We ran r2SCAN+SOC on BeZnCd4Se6 in Cm (on the lattice of BeZnCd4S6) and found that its calculated smallest direct gap is 1.891 eV.

When CaSF in C2/m is calculated with HSE06, the calculated smallest direct gap is 3.145 eV.

We ran r²SCAN on Mg3BAsO3 in P63/mmc and found that its mean electron mass is 0.15 m_e.

When Al6P2AsSb3 in P3m1 (-3% biaxial strain in the (11-20) plane) is calculated with PBEsol, the energy relative to the unstrained cell is 17.58 meV/atom and the mean in-plane stress, positive in tension is -3.578 GPa.

When InBiO4 in P2/c is calculated with M11 (remark: doubtful), the calculated band gap is 6.37 eV.

When barium gold lead telluride (BaAu2PbTe4) in I222 is calculated with PET-MAD-S 1.6 (machine-learned potential), the energy of formation is -0.62 eV/atom.

When Ba3S2Se in P-3m1 is calculated with HISS+SOC, the calculated band gap is 3.08 eV.

We ran HSE06+D3(BJ) on In2Ga2Se3Te in Cm and found that its volume is 27.1 Å³/atom.

We ran HISS on Ga6P4AsSb in P3m1 and found that its calculated smallest direct gap is 0.613 eV and its hole mass (harmonic mean over directions) is 0.225 m_e.

We ran PBEsol on chalcopyrite copper indium sulfide in I-42d (remark: without LO-TO splitting) and found that its top optical phonon is 319 cm-1. As measured, it has a highest zone-centre phonon of 328 cm⁻¹ (infrared spectroscopy).

When manganese aluminum silicide (Mn2AlSi2) in P-3m1 is calculated with PBEsol (remark: not the ground state), the energy of formation is -0.23 eV/atom.

When Sr3P2 (strontium phosphide) in C2/m is calculated with r2SCAN+D4, the energy of formation is -1.26 eV/atom. Experimentally, Sr3P2 (phase not stated) has a formation enthalpy of -152 kcal/mol (298 K).

We ran PBEsol on CdZn2SSe2 in Cm and found that its volume is 23.0 Å³/atom.

We ran r²SCAN on La2Ag2SiSn in P3m1 and found that its energy of formation is -0.64 eV/atom.

When the Nb-Ti-Au compound Nb2TiAu2 in I4/mmm (on the lattice of Nb2VAu2) is calculated with optB88-vdW, the calculated band gap is 0.00 eV.

We ran LDA on TaCr7 in I4/mmm and found that its density of states within about 0.2 eV of the Fermi level is 0.653 states/eV per atom.

When ZrTi2S2Se4 in C2 is calculated with r2SCAN+rVV10, the bulk modulus is 36 GPa.

We ran r²SCAN on InGa6N7 in R3m (remark: without LO-TO splitting) and found that its top optical phonon is 743 cm-1.

We ran r²SCAN on Cs2K2TiTe4 in C222 and found that its energy of formation is -1.14 eV/atom.

When silver tantalum chloride (AgTaCl6) in R-3 (at 1.5 GPa) is calculated with PET-OMAD-S (machine-learned potential), the lowest optical phonon at the zone centre (negative if imaginary) is 54.44 cm⁻¹.

We ran r²SCAN on hexagonal Pd2Ge (-3% biaxial strain in the (0001) plane, other dimensions held) and found that its density of states within about 0.2 eV of the Fermi level is 0.194 states/eV per atom, its energy relative to the unstrained cell is 35.47 meV/atom and its mean in-plane stress, positive in tension is -13.56 GPa.

When LaNi2Si in Pmmn is calculated with r²SCAN, the lowest optical phonon at the zone centre (negative if imaginary) is 64.09 cm⁻¹.

When chalcopyrite zinc germanium arsenide (+3.6% biaxial strain in the (001) plane) is calculated with r²SCAN, the volume is 23.4 Å³/atom. Experimentally, unstrained ZnGeAs2 (I-42d) has a volume of 22.40 Å³/atom (diffraction).

We ran PBEsol+DMFT on the Rh-Pt-Ni-Al compound RhPtNiAl3 in P3m1 and found that its largest lasting moment of a d shell in the paramagnet is 0.109 μB, its largest instantaneous moment of a d shell is 1.094 μB and its mass enhancement of the quasiparticles is 1.159.